compound & symmetry & case & theory & mean atomic volume [Å^3/atom] & expt. \\
\hline
WC-type NbN & P6̄m2, no. 187 & - & DFT (r2SCAN) & 11.1 & volume 10.44 Å³/atom (diffraction) \\
AgCuNiIn & F4̄3m, no. 216 & - & PET-OMat-S (machine-learned potential) & 15.4 & - \\
Ga₂AlAs₃ & P3m1, no. 156 & - & DFT (PBEsol) & 22.8 & - \\
YAlO₃ & R3̄c, no. 167 & - & DFT-LDA & 9.7 & YAlO3 (P63/mmc): volume 12.34 Å³/atom (diffraction) \\
HfMoO₅ & I4mm, no. 107 & - & DFT (PBE) & 19.2 & - \\
α-Li₃Sb & - & - & PET-MAD-S 1.6 (machine-learned potential) & 19.6 & volume 19.88 Å³/atom (diffraction) \\
Ga5NP3As & Cm & - & DFT (PBE) & 19.3 & - \\
AlB2As3 & P-6m2 & - & PBE+D3(BJ) & 17.6 & - \\
CoNiGeSi & Pmm2 & +2.4% uniaxial strain along [001] & DFT (PBEsol) & 11.9 & - \\
NaLi₂CuO₂ & I4mm, no. 107 & biaxially strained by +3% in the (001) plane & DFT (PBEsol) & 12.0 & - \\
MgBrI & P3m1 & +0.8% uniaxial strain along [11-20] & PBE+D3(BJ) & 30.0 & - \\
CsPbBr2Cl & P4/mmm & +0.8% biaxial strain in the (100) plane & DFT (PBEsol) & 39.5 & - \\
HgZnSeTe & R3m, no. 160 & - & DFT (PBE) & 24.5 & - \\
LaLuAl2O6 & P4/mmm & at 1.5 GPa & DFT (PBE) & 10.4 & - \\
InSc₂AlS₆ & R3, no. 146 & - & MACE-MPA-0 (machine-learned potential) & 20.6 & - \\
Pb₃Sn₂S₅ & C2/m, no. 12 & - & DFT-LDA & 24.7 & - \\
TaNbC2 & R-3m & - & DFT (r2SCAN) & 11.2 & - \\
PbGe₂SiO₈ & Cmmm, no. 65 & - & DFT (PBEsol) & 10.1 & - \\
NaCl-type BaTe & - & - & DFT (PBE) & 44.3 & volume 42.62 Å³/atom (diffraction) \\
Pb₄SeTe₃ & R3̄m, no. 166 & biaxially strained by +2.4% in the (0001) plane & CHGNet 0.3.0 (machine-learned potential) & 34.4 & - \\
Ga₂Al₄AsPSb₄ & P3m1, no. 156 & - & DFT (PBE) & 27.3 & - \\
Hf2CoNi3Si4 & C222 & - & DFT (PBEsol) & 13.3 & - \\
hcp Rb & P63/mmc & - & DFT (r2SCAN) & 95.2 & Rb (Im-3m): volume 88.23 Å³/atom (77 K, diffraction) \\
HfTi₄N₅ & Immm, no. 71 & at 4 GPa & SevenNet-l3i5 (machine-learned potential) & 9.9 & - \\